First-principles data

When LaTl2P2S7 in C2/m is calculated with HSE, the calculated largest spacing between adjacent energy levels near the Fermi level is 3.234 eV and the calculated energy separation between the highest filled and lowest empty states is 3.234 eV.
When an antimony-for-silicon substitution in ZnTiSiO5 in Cc (substituted fraction x = 1/4) is calculated with GGA-PBEsol, the calculated largest spacing between adjacent energy levels near the Fermi level is 1.545 eV and the calculated energy separation between the highest filled and lowest empty states is 0.335 eV.
We ran HSE on Si7Ge2Sn5 in P1 and found that its calculated largest spacing between adjacent energy levels near the Fermi level is 0.344 eV and its calculated energy separation between the highest filled and lowest empty states is 0.344 eV.
When MgCN2 in R-3m is calculated with HSE, the calculated largest spacing between adjacent energy levels near the Fermi level is 5.124 eV and the calculated energy separation between the highest filled and lowest empty states is 5.124 eV.
We ran HSE on SnSi2Ge3 in Cc and found that its calculated largest spacing between adjacent energy levels near the Fermi level is 0.928 eV and its calculated energy separation between the highest filled and lowest empty states is 0.928 eV.
We ran optB88-vdW on As substituting for Te (site 3 of 3) in Pb2SeTe in Pm (1 in 6) and found that its calculated largest spacing between adjacent energy levels near the Fermi level is 0.281 eV and its calculated energy separation between the highest filled and lowest empty states is 0.000 eV. In the lab, undoped PbSe0.5Te0.5 (alloy, Fm-3m) shows a band gap of 0.3 eV (300 K, optical gap).
We ran DD-RSH-CAM on Y4Sc3InN8 in R3m and found that its calculated largest spacing between adjacent energy levels near the Fermi level is 1.365 eV and its calculated energy separation between the highest filled and lowest empty states is 1.365 eV.
When CsBr3 in Pnma is calculated with HSE, the calculated largest spacing between adjacent energy levels near the Fermi level is 3.507 eV and the calculated energy separation between the highest filled and lowest empty states is 3.507 eV.
We ran optB86b-vdW on a neutral selenium monovacancy (site 1 of 3) in Hf2Sn2S5Se3 in Pm (24 atoms per supercell) and found that its calculated largest spacing between adjacent energy levels near the Fermi level is 0.518 eV and its calculated energy separation between the highest filled and lowest empty states is 0.518 eV.
When Cr substituting for Ga in rhombohedral LaGaO3 in R-3c (1 in 8) is calculated with r²SCAN+rVV10, the calculated largest spacing between adjacent energy levels near the Fermi level is 3.421 eV and the calculated energy separation between the highest filled and lowest empty states is 3.421 eV. When undoped LaGaO3 (orthorhombic perovskite, Pnma) is measured, the band gap is 4.4 eV.
We ran DD-r²SCANH on Be substituting for Mg (4-fold site) in CaMg2PBi in P3m1 (1 in 18) and found that its calculated largest spacing between adjacent energy levels near the Fermi level is 1.466 eV and its calculated energy separation between the highest filled and lowest empty states is 1.466 eV.
When Pt substituting for Li (next to 1 As, 3 Li and 2 Sb) in Cs2Li4AsSb in Pmm2 (1 in 16) is calculated with HSE (remark: doubtful), the calculated largest spacing between adjacent energy levels near the Fermi level is 0.304 eV and the total spin moment per cell is 1 μ_B.
We ran GGA-PBEsol on an iodine-for-tellurium substitution (site 3 of 4) in Cd5ZnS2Te4 in P1 (substituted fraction x = 1/8) and found that its calculated largest spacing between adjacent energy levels near the Fermi level is 0.579 eV and its calculated energy separation between the highest filled and lowest empty states is 0.000 eV.
We ran r²SCAN+D3(BJ)-ATM on a neutral P vacancy (site 6 of 6) in In2AlP3 in Pm (24-atom cell) and found that its calculated largest spacing between adjacent energy levels near the Fermi level is 0.321 eV and its calculated energy separation between the highest filled and lowest empty states is 0.000 eV.
When a strontium-for-calcium substitution in CaSO4 in I41/a (substituted fraction x = 1/8) is calculated with HSE, the calculated largest spacing between adjacent energy levels near the Fermi level is 8.187 eV and the calculated energy separation between the highest filled and lowest empty states is 8.187 eV.
We ran r²SCAN+D4 on neutral interstitial lithium in Na3Mg2BiO6 in C2/m (36 atoms per supercell) and found that its calculated largest spacing between adjacent energy levels near the Fermi level is 2.781 eV and its calculated energy separation between the highest filled and lowest empty states is 0.044 eV.
When SnTi3O7 in P21/m is calculated with DD-r²SCANH, the calculated largest spacing between adjacent energy levels near the Fermi level is 2.800 eV and the calculated energy separation between the highest filled and lowest empty states is 2.800 eV.
When UBi2O6 in P-3m1 is calculated with DD-RSH-CAM, the calculated largest spacing between adjacent energy levels near the Fermi level is 3.512 eV and the calculated energy separation between the highest filled and lowest empty states is 3.512 eV.
When S substituting for O (site 2 of 2) in Sc3AlO6 in R-3 (1 in 24) is calculated with HSE, the calculated largest spacing between adjacent energy levels near the Fermi level is 5.157 eV and the calculated energy separation between the highest filled and lowest empty states is 5.157 eV.
When YAgSeTe in Cmm2 is calculated with DD-RSH-CAM+SOC, the calculated largest spacing between adjacent energy levels near the Fermi level is 1.525 eV and the calculated energy separation between the highest filled and lowest empty states is 1.525 eV.
We ran MS2 on layered hexagonal MgMoN2 and found that its calculated largest spacing between adjacent energy levels near the Fermi level is 0.787 eV and its calculated energy separation between the highest filled and lowest empty states is 0.787 eV.
When a neutral zinc monovacancy (site 1 of 2) in MgCdZn2O4 in I-4 (32 atoms per supercell) is calculated with HSE, the calculated largest spacing between adjacent energy levels near the Fermi level is 1.690 eV, the calculated energy separation between the highest filled and lowest empty states is 1.690 eV, the total spin moment per cell is 2 μ_B and the maximum atom-resolved spin moment is 0.473 μ_B.
We ran HSE on Ga4AsSb3 in I-42m and found that its calculated largest spacing between adjacent energy levels near the Fermi level is 0.757 eV and its calculated energy separation between the highest filled and lowest empty states is 0.757 eV. In experiments on GaAs0.25Sb0.75 (alloy, F-43m), the band gap is 0.68 eV (polycrystal, 300 K, optical).
When an arsenic-for-tellurium substitution (site 2 of 3) in Ba4SrTe5 in R-3m (substituted fraction x = 1/20) is calculated with GGA-PBEsol, the calculated largest spacing between adjacent energy levels near the Fermi level is 1.189 eV and the calculated energy separation between the highest filled and lowest empty states is 0.000 eV.
When Rb3MgH5 in I4/mcm is calculated with HSE, the calculated largest spacing between adjacent energy levels near the Fermi level is 4.036 eV and the calculated energy separation between the highest filled and lowest empty states is 4.036 eV.
We ran HSE on an indium-for-lead substitution in SrPbHf2O6 in Amm2 (substituted fraction x = 1/4) and found that its calculated largest spacing between adjacent energy levels near the Fermi level is 1.675 eV, its calculated energy separation between the highest filled and lowest empty states is 1.568 eV, its total spin moment per cell is 1 μ_B and its maximum atom-resolved spin moment is 0.217 μ_B.
We ran PBE0 on a copper-for-silver substitution (site 2 of 2) in KAgCdSe2 in P-1 (substituted fraction x = 1/6) (remark: doubtful: the step to a band edge, which was taken from another method's bands, may not hold here) and found that its calculated largest spacing between adjacent energy levels near the Fermi level is 3.341 eV and its calculated energy separation between the highest filled and lowest empty states is 3.341 eV.
We ran r²SCAN+D4 on CsAuZnSe2 in Cmme and found that its calculated largest spacing between adjacent energy levels near the Fermi level is 2.254 eV and its calculated energy separation between the highest filled and lowest empty states is 2.254 eV.
When C substituting for N (site 2 of 4) in Sc5Al3N8 in P2/m (1 in 16) is calculated with r²SCAN+D3(BJ)-ATM, the calculated largest spacing between adjacent energy levels near the Fermi level is 0.407 eV and the calculated energy separation between the highest filled and lowest empty states is 0.000 eV.
We ran r²SCANh on a germanium-for-aluminum substitution (site 4 of 4) in InAl2P3 in P3m1 (substituted fraction x = 1/16) (remark: doubtful) and found that its calculated largest spacing between adjacent energy levels near the Fermi level is 0.422 eV, its total spin moment per cell is 0.500 μ_B and its maximum atom-resolved spin moment is 0.080 μ_B.
We ran M06-2X on geikielite (MgTiO3) and found that its calculated largest spacing between adjacent energy levels near the Fermi level is 8.777 eV and its calculated energy separation between the highest filled and lowest empty states is 8.777 eV. Experiment gives it a band gap of 3.7 eV (geikielite).
When a neutral carbon monovacancy in SnSi6C in P1 (32 atoms per supercell) is calculated with HSE, the calculated largest spacing between adjacent energy levels near the Fermi level is 0.384 eV and the calculated energy separation between the highest filled and lowest empty states is 0.384 eV.